DFT results

monoclinic TiCr5 (C2/m, monoclinic), biaxially strained by -2.4% in the (010) plane by HSEsol (remark: without LO-TO splitting) => top zone-centre optical mode 404 cm^-1
tetragonal CdZn2STe2 (I-4m2, tetragonal), uniaxial [001] strain of +3% by PBEsol (remark: without LO-TO splitting) => top zone-centre optical mode 257 cm^-1
SiS2 (Pna21) by PBEsol (remark: without LO-TO splitting) => top zone-centre optical mode 562 cm^-1; vs observed: SiS2 (bulk chain structure of edge-sharing tetrahedra, Ibam): highest zone-centre phonon 630 cm⁻¹ (Raman)
rhombohedral CsIO3 (cesium iodate) (R3m, rhombohedral) by PBEsol (remark: without LO-TO splitting) => top zone-centre optical mode 727 cm^-1